Calculations on PbAs2S4 (Pnma) (-0.75% uniaxial strain along [001]) with GGA-PBE yield a computed electronic band gap of 0.78 eV.
Calculations on Ni2PdPtSi4 (Pm, #6) with PW91 yield a mean density of states in a window of roughly ±0.2 eV centred on EF of 0.344 states/eV per atom.
With PBE+SOC, we obtain for rock-salt HfC (+3% (110) biaxial strain) a mean density of states in a window of roughly ±0.2 eV centred on EF of 0.138 states/eV per atom.
With GGA-PBE, we obtain for CeBaNCl3 (Ima2, #46) (+1.2% (001) biaxial strain) a computed electronic band gap of 1.40 eV.
Calculations on Hf2CN (Pm, #6) with LDA yield a mean density of states in a window of roughly ±0.4 eV centred on EF of 0.224 states/eV per atom.
In the lab, unstrained PbCsBr3 (Pnma) shows a hole mass of 0.26 m_e (angle-resolved photoelectron spectroscopy). With AM05, we obtain for cubic PbCsBr3 (+0.75% (001) biaxial strain) a hole effective mass mh* harmonically averaged over directions of 0.164 m₀, a strain energy Es of 0.788 meV atom⁻¹ and an avg. in-plane stress (+ = tension) of 0.385 GPa.
Calculations on Li4Mg2PbSn (R-3m) (-3% uniaxial strain along [0001]) with GGA-PBE yield a mean density of states in a window of roughly ±0.2 eV centred on EF of 0.223 states/eV per atom, a strain energy Es of 5.782 meV atom⁻¹ and a uniaxial stress (+ tensile, − compressive) of -3.133 GPa.
Calculations on NbTaLi2O6 (Pmm2, #25) with MACE-MPA-0+D3(BJ) (machine-learned potential) (remark: without LO-TO splitting) yield a maximum zone-center phonon frequency (no LO-TO splitting) of 863 1/cm.
With r²SCAN+D3(BJ), we obtain for Mo3WSeTe7 (Pm, #6) (+2.4% (001) biaxial strain) a longest Te bond length in the first coordination shell of 2.848 angstrom and an out-of-plane strain normal to (001) of -3.101 %.
With PBE+D3(BJ), we obtain for NbBiSe4 (P-6m2, #187) (-3.6% (0001) biaxial strain) a computed electronic band gap of 0.00 eV.
With PET-OMat-S (machine-learned potential), we obtain for Ba2FeTaO6 (P4/mmm) (+3% biaxial strain in the (001) plane) (remark: not the ground state) an atomic volume of 14.4 Å³/atom.
With MACE-MPA-0+D3(BJ) (machine-learned potential), we obtain for AgO4I (I-42m, #121) (+1% (001) biaxial strain) a lowest optical-branch frequency at the BZ center (negative for an imaginary mode) of 68.26 1/cm.
With MACE-MPA-0 (machine-learned potential), we obtain for GeSi2 (P-3m1, #164) (+2.4% (0001) biaxial strain) (remark: without LO-TO splitting) a maximum zone-center phonon frequency (no LO-TO splitting) of 410 1/cm.
Calculations on YSc4InN6 (Cm) (-1% biaxial strain in the (100) plane) with PET-OMAD-S (machine-learned potential) yield a strain energy Es of 2.979 meV atom⁻¹ and an avg. in-plane stress (+ = tension) of -4.073 GPa.
With r²SCAN, we obtain for AlIn3N2Sb2 (Cmm2, #35) (pressure: 3 GPa) a longest N bond length in the first coordination shell of 1.843 angstrom and a relative change in volume ΔV/V0 of -3.894 %.
Calculations on AlPtCoTi (Pmmm, #47) (-1.6% (001) biaxial strain) with GGA-PBE yield an atomic volume of 13.9 Å³/atom.
With r²SCAN, we obtain for Ta2Se5 (Cmmm, #65) a crystal density of 6.309 g/cm³, an average nearest-neighbor distance ⟨dNN⟩ of 2.501 angstrom, a lattice parameter along the a axis of 5.129 angstrom, a lattice constant b of 15.61 angstrom, a c of 4.975 angstrom and a mean distance between the Se site and its first-shell neighbors of 2.541 angstrom.
With GGA-PBEsol, we obtain for Ba2LaTaO6 (R-3) (-1% biaxial strain in the (0001) plane) a lattice parameter along the a axis of 6.076 angstrom, a c of 14.87 angstrom, a crystal density of 7.239 g/cm³, an average nearest-neighbor distance ⟨dNN⟩ of 2.169 angstrom, a minimum first-shell coordination distance d_min of Ba of 2.672 angstrom and a longest Ba bond length in the first coordination shell of 3.101 angstrom.
With r²SCAN+D3(BJ), we obtain for InGaNSb (R3m) a mean density of states in a window of roughly ±0.2 eV centred on EF of 0.186 states/eV per atom.
With EAM (force field), we obtain for AlPtMo6 (P-4m2, #115) a lowest optical-branch frequency at the BZ center (negative for an imaginary mode) of 79.40 1/cm.
With mBJ, we obtain for InGaAl2O6 (R3) (remark: doubtful) a hole effective mass mh* harmonically averaged over directions of 2.041 m₀.
Calculations on ScBN2 (Cm, #8) with LDA yield a computed electronic band gap of 0.00 eV.
With GGA-PBE, we obtain for In2Ni7K4 (R-3m, #166) an atomic volume of 23.2 Å³/atom.
With GGA-PBEsol, we obtain for LuRe6Sn6 (P6/mmm) (-2.4% biaxial strain in the (0001) plane) an atomic volume of 17.9 Å³/atom.